Within vdW-DF-C09, NaLaSn₂O₆ (R3) (remark: doubtful: it includes the strain energy of another functional's geometry) is found to have a ΔH_f of -2.37 eV atom⁻¹. Within MACE-MPA-0 (machine-learned potential), Nb₂FeZn₃ (R3̄m) is found to have a ΔH_f of -0.06 eV atom⁻¹. Within PBEsol, V₂CPb (P6₃/mmc) is found to have a ΔH_f of -0.26 eV atom⁻¹. Within PBEsol, CsAu2RhCl6 (R-3) (remark: without LO-TO splitting) is found to have a top zone-centre optical mode of 329 cm⁻¹. CrWF₆ (R3̄) was studied in PBEsol, where its average volume per atom equals 13.2 Å³ per atom. Within PET-MAD-S 1.6 (machine-learned potential), In₂Ga₃Al₂As₇ (R3m) is found to have a ΔH_f of -0.45 eV atom⁻¹. ordered AlP₀.₄Sb₀.₆ (R3m) was studied in PET-MAD-S 1.6 (machine-learned potential), where its bulk modulus B equals 60 GPa. FeAsSiO (P4mm) was studied in r²SCAN (remark: not the ground state; doubtful: two programs disagree under PBEsol), where its maximum atom-resolved spin moment equals 3.523 Bohr magnetons. Within SevenNet-l3i5 (machine-learned potential), Mg₃GaO (Pm3̄m) is found to have a Voigt–Reuss–Hill shear modulus of 32.70 GPa, an isotropic Young's modulus in the Voigt–Reuss–Hill (VRH) scheme of 86.65 GPa, a c11 of 117.8 GPa, a c12 of 64.88 GPa, a c44 of 37.67 GPa and a ν_VRH of 0.325. Bi2Sb4O8S (P-1) was studied in MACE-MPA-0 (machine-learned potential), where its ΔH_f equals -1.31 eV atom⁻¹. Within r2SCAN+rVV10, Sr₂PbS₄ (P2₁/m) is found to have a m_e* of 0.44 m₀. SrNiP (P6̄m2) was studied in r²SCAN, where its DOS near E_F (about ±0.2 eV) equals 0.579 states/eV per atom and its ⟨v_F⟩ equals 4.586 10⁵ m/s. Within r²SCAN, ordered Ga₀.₇₅Al₀.₂₅N (Amm2) is found to have an average volume per atom of 11.2 Å³ per atom. Within PBEsol, NaClF2 (C2/m) is found to have an average volume per atom of 16.8 Å³ per atom. Within LDA, Cd₂Zn₄SeS₅ (P1) is found to have a calculated electronic band gap of 1.24 eV. Within optB88-vdW, Ba₃AsBr₃ (Pm3̄m) is found to have a c44 of 8.02 GPa, a ν_VRH of 0.293, a longitudinal wave velocity of the polycrystalline aggregate of 3.535 km s⁻¹, a transverse sound velocity v_t of the polycrystalline aggregate of 1.912 km s⁻¹ and a Debye temperature from elastic constants of 185.5 K. Sc₂Mn₂Ni₃Ru (Fmmm) was studied in LDA, where its calculated electronic band gap equals 0.00 eV. Ca₂Pb₃O₈ (C2/m) (15 GPa) was studied in HSE06, where its calculated electronic band gap equals 2.86 eV. Within HSE06, BaAu2GeSe4 (I222) is found to have a calculated electronic band gap of 1.28 eV. Within AM05, CsLi2Sb (R-3m) is found to have a m_e* of 0.23 m₀. Mo₃SnS₇Te (P3m1) (under uniaxial strain of +0.5% in the [11̄00] direction) was studied in optB88-vdW, where its DOS near E_F (about ±0.4 eV) equals 0.098 states/eV per atom. Within r²SCAN, P2Se5 (Fdd2) is found to have an average volume per atom of 35.4 Å³ per atom. When P2Se5 (P21/c) is measured, the volume is 26.97 Å³/atom (295 K, diffraction). VCo₅ (Cmmm) was studied in PBEsol (remark: doubtful), where its average volume per atom equals 10.5 Å³ per atom. Hf₄Cr (I4/m) (cell parameters taken from Ta₄Cr) was studied in LDA, where its DOS near E_F (about ±0.2 eV) equals 1.067 states/eV per atom.